First-principles data

crystal & symmetry & case & functional & remark & result & observed \\
\hline
ZrTiN2I2 & Pmm2 & -2.4% uniaxial strain along [100], other dimensions held & PBE+D3(BJ) & - & mean distance to the nearest neighbour 2.322 Å; shortest distance from I to its first shell of neighbours 2.805 Å; longest distance from I to its first shell of neighbours 3.176 Å & - \\
tetragonal RuPb$_2$ & P4$_2$/mnm, no. 136 & - & DFT-LDA & doubtful & density of states within about 0.2 eV of the Fermi level 0.376 states/eV per atom & - \\
palladinite (PdO) & - & - & DFT (PBEsol) & - & volume 12.4 Å³ per atom & volume 12.23 Å³/atom (diffraction) \\
CdMg2Bi2 & P-3m1 & - & DFT-LDA & - & lowest optical phonon at the zone centre (negative if imaginary) 51.08 cm⁻¹ & - \\
cubic LaFe$_4$Sb$_{12}$ & Im$\bar{3}$, no. 204 & +1.5% biaxial strain in the (111) plane & MACE-MPA-0 (machine-learned potential) & - & volume 22.8 Å³ per atom & - \\
In2B3NAs4 & R3m & - & PET-OMAD-S (machine-learned potential) & - & energy of formation 0.18 eV per atom & - \\
LiCaIn2 & F-43m & - & PET-MAD-S 1.6 (machine-learned potential) & - & shear modulus (Hill average) 4.66 GPa; Young's modulus (Hill average) 13.42 GPa; elastic constant C11 39.59 GPa; elastic constant C12 36.34 GPa; elastic constant C44 9.11 GPa; Poisson's ratio (Hill average) 0.440 & - \\
rhombohedral Ti$_4$NbN$_5$ & R$\bar{3}$m, no. 166 & -1.5% uniaxial strain along [0001] & DFT-LDA & - & lattice constant a 2.986 Å; lattice constant c 36.13 Å; density 6.327 g/cm³; mean distance to the nearest neighbour 2.092 Å; shortest distance from Ti to its first shell of neighbours 2.077 Å; longest distance from Ti to its first shell of neighbours 2.096 Å & - \\
hcp Cu & P63/mmc & - & GFN1-xTB (tight binding) & - & lowest optical phonon at the zone centre (negative if imaginary) 66.35 cm⁻¹ & - \\
trigonal AuAsTe$_2$ & P3m1, no. 156 & - & DFT (PBEsol) & - & energy of formation 0.13 eV per atom & - \\
orthorhombic CrB & Cmcm, no. 63 & - & rSCAN & - & volume 8.2 Å³ per atom & volume 8.55 Å³/atom (diffraction) \\
CoNiCuAl & P4mm & - & DFT (PBEsol) & - & density of states within about 0.2 eV of the Fermi level 0.893 states/eV per atom; mean Fermi velocity 2.430 10⁵ m/s; spin polarisation near the Fermi level -53.95 %; largest spin moment on one atom 1.452 μB & - \\
Cs2LiBiCl6 & P4/mmm & - & DFT (PBEsol) & - & lowest optical phonon at the zone centre (negative if imaginary) -56.72 cm⁻¹ & - \\
rhombohedral ScTaPd$_2$Ge$_2$ & R3m, no. 160 & - & DFT (r2SCAN) & - & calculated smallest direct gap 1.368 eV & - \\
trigonal In$_2$AlN$_2$As & P3m1, no. 156 & - & DFT (PBEsol) & - & lowest optical phonon at the zone centre (negative if imaginary) 23.55 cm⁻¹ & - \\
trigonal Hf$_3$Nb$_3$C$_4$ & P3m1, no. 156 & - & MACE-MPA-0 (machine-learned potential) & - & volume 14.2 Å³ per atom & - \\